Computed values

When ordered Cs0.5K0.5Fe2As2 [Cmmm, no. 65] (uniaxial strain ∥ [100]: -0.75%) is calculated with DFT (PBE), the atomic volume is 21.1 Å^3/atom.

When Hg7Se2Te5 [R3m] is calculated with DFT (PBE), the atomic volume is 35.1 Å^3/atom.

We ran PBE+D3(BJ) on ordered Li0.5K0.5Br [P4/mmm, no. 123] and found that its atomic volume is 25.9 Å^3/atom.

We ran SevenNet-l3i5 (machine-learned potential) on Ge2PbSn [R3m, no. 160] and found that its atomic volume is 31.2 Å^3/atom.

We ran DFT (PBE) on Nd2OsFe6Ge4 [R-3m] and found that its atomic volume is 18.0 Å^3/atom.

We ran DFT (PBEsol) on CuZnS2 [C2/m] and found that its atomic volume is 16.1 Å^3/atom.

When MgPb [Pmma, no. 51] (uniaxial strain ∥ [010]: +2%) is calculated with DFT (PBEsol), the atomic volume is 25.4 Å^3/atom.

We ran PET-OMAD-S (machine-learned potential) on ZrGeO4 [Pmn21] (+1.5% biaxial strain in the (100) plane) and found that its atomic volume is 11.3 Å^3/atom. In the lab, unstrained ZrGeO4 (I41/a) shows a volume of 10.41 Å³/atom (diffraction).

When ordered Cd0.5Zn0.5Te [P-4m2, no. 115] is calculated with DFT (PBE), the atomic volume is 32.7 Å^3/atom.

We ran PET-MAD-S 1.6 (machine-learned potential) on LiSbSe2 [Cm] and found that its atomic volume is 24.4 Å^3/atom.

When MgMnSeTe [Pmm2, no. 25] is calculated with PET-OMat-S (machine-learned potential) (remark: not the ground state), the atomic volume is 29.5 Å^3/atom.

When Ni2PdPtSi4 [Pm, no. 6] is calculated with SevenNet-l3i5 (machine-learned potential), the atomic volume is 13.7 Å^3/atom.

We ran vdW-DF2 on Cl6Li2NaTl [Pmm2, no. 25] (at 4.5 GPa) and found that its atomic volume is 22.2 Å^3/atom.

We ran r2SCAN+D3(BJ) on NbSSe [R3m, no. 160] (remark: doubtful) and found that its atomic volume is 20.8 Å^3/atom.

When vacancy-ordered double perovskite Cs2PtCl6 [Fm-3m] (-1.5% biaxial strain in the (001) plane) is calculated with DFT (PBEsol), the atomic volume is 28.9 Å^3/atom. In the lab, unstrained Cs2PtCl6 (Fm-3m) shows a volume of 29.41 Å³/atom (diffraction).

We ran SevenNet-0 (machine-learned potential) on As5Ga2In4P [C2, no. 5] (under biaxial strain of -0.75% in the (001) plane) and found that its atomic volume is 26.8 Å^3/atom.